compound; symmetry; system; method; remark; result; experiment
Hf5S2Se6Te2; P3m1; substitutional phosphorus impurity at the tellurium site (PTe) (site 1 of 2), 1/6 substitution; MS-PBEl; doubtful: it includes the strain energy of another functional's geometry; energy of substitution 1.01 eV; -
KScTl2I6; R3; Cl substituting for I (site 1 of 2), 1 in 18; HSE06; -; energy of substitution -0.94 eV; -
Te3TiZr; P21/m; (010) facet, slab thickness = 3.8 Å; HSE06; -; ionization potential 5.05 eV; -
scheelite-type CaMoO4; I41/a; Ga substituting for Mo, 1 in 4; PBEsol; doubtful: it relaxed to a cell whose proportions differ from the given one's by over 8%; "total spin magnetic moment of the cell 3 Bohr magnetons; maximum local spin moment 0.481 Bohr magnetons"; -
GeSi; Pnnm; substitutional antimony impurity at the germanium site (SbGe), 1/16 substitution; PBEsol; -; energy of substitution 0.93 eV; -
Ga5P2Sb3; R3m; (11-20) facet, slab thickness = 4.1 Å; PBEsol; -; EA 3.83 eV; -
Ga2InPSb2; Cm; (010) facet, slab thickness = 8.5 Å; PBEsol; -; calculated E_g^dir 0.867 eV; -
Co2ZnZr; P4/mmm; -; HISS; -; near-Fermi-level density of states (DOS, window half-width ≈ 0.4 eV) 0.169 states/eV per atom; -
ScTiCu4Al2; Fddd; neutral Ti-on-Al antisite, 32-atom cell, from the pure elements; PBEsol; -; E_form 1.80 eV; -
CuV2; Fmmm; -; BEEF-vdW; -; average volume per atom 13.0 Å³ per atom; -
Ta4V3; P6/mmm; neutral vanadium vacancy (Vac_V), supercell of 28 atoms; HSE06; -; near-Fermi-level density of states (DOS, window half-width ≈ 0.4 eV) 0.713 states/eV per atom; -
Hf4S9TeZr; P3m1; neutral hafnium vacancy (VHf) (site 1 of 4), supercell of 45 atoms; r²SCAN+D3(BJ); -; near-Fermi-level density of states (DOS, window half-width ≈ 0.4 eV) 0.054 states/eV per atom; -
AlB2-type B2Ta; P6/mmm; -; LDA; -; average volume per atom 8.9 Å³ per atom; volume = 8.90 Å³/atom (diffraction)
ilmenite-type O3SiZn; R-3; substitutional tellurium impurity at the silicon site (TeSi), 1/8 substitution; DD-r²SCANH; -; "calculated largest energy gap near the Fermi level 4.901 eV; calculated E_gap (HOMO-LUMO) 4.901 eV"; -
MoNb3Ru2; P4/mmm; neutral ruthenium antisite on the niobium site (RuNb) (14-fold site), pure-element reservoirs, 24-atom supercell; PBEsol; -; E_form 1.10 eV; -
O4Sc2Zn spinel; -; substitutional indium impurity at the zinc site (InZn), 1/4 substitution; r²SCAN+D3(BJ)-ATM; doubtful; "total spin magnetic moment of the cell 0.208 Bohr magnetons; maximum local spin moment 0.035 Bohr magnetons"; -